Benchmark for LaMnPO (P4/nmm)

Band gap. Calculations give 0.94 eV with r2SCAN+rVV10, 1.77 eV with r2SCANh, 0.97 eV with r2SCAN meta-GGA and 1.85 eV with HSE06 hybrid DFT. In the lab it is 1.0 eV (295 K, infrared transmission).